| formula | symmetry | case | method | remark | result | lab value |
|---|---|---|---|---|---|---|
| Al2AsSb | R3m | - | LDA | - | E_form -0.26 eV per atom | - |
| Se1 Te1 V1 | - | sheet, bilayer, 180° twist, Se on top of V | PBE+D3(BJ) | - | maximum local spin moment 0.908 Bohr magnetons; adhesion energy between the two layers 0.582 J m-2 | - |
| BiSbSe3 | - | sheet, two layers, turned 180°, Se over Se | PBE+D4 | doubtful | electron affinity 4.90 eV | - |
| GeSSe | - | sheet, two layers, turned 180°, S over Se | LDA | - | adhesion energy between the two layers 0.084 J m-2 | - |
| Sn2TeS3 | C2 | - | PBEsol | - | me* 0.24 mₑ | - |
| orthorhombic Al1 In3 N1 P1 Sb2 | #25 | (1,1) superlattice | PET-OMAD-S (machine-learned potential) | - | volume 24.6 Å3/atom | - |
| S1 Se1 Ta1 | - | sheet, untwisted bilayer, Se facing a hollow of the other layer | PBE+D3(BJ) | - | lattice constant a 3.368 Å; mean nearest-neighbour distance 2.511 Å; thickness d from the bottommost to the topmost atom 9.366 Å; spacing d between monolayer centers in the bilayer 6.117 Å | - |
| tetragonal Mg1 O4 Sc2 | #139 | - | r2SCAN | - | volume 10.8 Å3/atom | - |
| LiAsSe2 | Cm | - | HSE06@PBE | - | calculated energy gap 0.71 eV | LiAsSe2 (Cc): band gap 1.06 eV (powder) |
| Ga1 In1 S1 Se1 | - | sheet, 2L, parallel, top-layer Se over bottom-layer In | PBE+rVV10L | doubtful | electron affinity 4.97 eV | - |
| monoclinic Ag2 Au2 Pt1 | #10 | (1,1) superlattice | PBEsol | - | average distance from Au to its 12 nearest neighbors 2.849 Å; average distance from Ag to its 12 nearest neighbors 2.850 Å | - |
| tetragonal As1 Ga1 In1 P1 | #115 | (2,2) superlattice | r2SCAN+rVV10 | - | harmonic mean of the directional hole effective masses 0.143 mₑ | - |
| Cu1 I1 | - | sheet, parallel bilayer, I-on-I stacking | PET-MAD-S 1.6+D3(BJ) (machine-learned potential) | - | adhesion energy between the two layers 0.204 J m-2 | - |
| trigonal C4 Si1 Sn1 Ta2 | #156 | (1,1) superlattice | PET-MAD-S 1.6 (machine-learned potential) | - | bulk modulus B 180 GPa | - |
| triclinic Al1 As2 Ga1 In2 P2 | #1 | (2,2) superlattice | PBE | - | me* 0.05 mₑ | - |
| monoclinic Al1 Ga1 In1 P3 | #7 | (2,2) superlattice | MACE-MPA-0 (machine-learned potential) | - | bulk modulus B 81 GPa | - |
| orthorhombic Ge2 Ni1 Pt1 | #26 | - | PBE | - | average DOS within approximately ±0.4 eV of the Fermi level 0.321 states/eV per atom | - |
| Nb1 S1 Se1 | - | sheet | PBE+D3(BJ) | doubtful | E_vac − EF 5.84 eV | - |
| S2 W1 | - | sheet, parallel bilayer, S-on-S stacking | PBEsol0 | - | ionization potential (IP) 6.31 eV | - |
| rhombohedral As1 B4 P1 Sb2 | #160 | (1,1) superlattice | PET-OMAD-S (machine-learned potential) | - | bulk modulus B 121 GPa | - |
| trigonal S1 Se2 Te1 Zn4 | #156 | (1,1) superlattice | PBE+D3 | - | me* 0.10 mₑ | - |
| O3 P1 V1 | - | sheet, bilayer, one layer rotated by 180°, O directly above O | LDA | doubtful: the cells may be in different spin or electronic states, so their differences needn't come from the stated change | electron affinity 4.84 eV | - |
| trigonal Cd2 S1 Se1 | #156 | - | PBE0@PBE | - | calculated energy gap 2.31 eV | - |
| As1 Sb1 Se2 Te1 | - | sheet, bilayer, 180° twist, Se on top of As | PBE+D3(BJ) | doubtful: the k-points may have missed a band edge, or a crossing of bands | electron affinity 4.77 eV | - |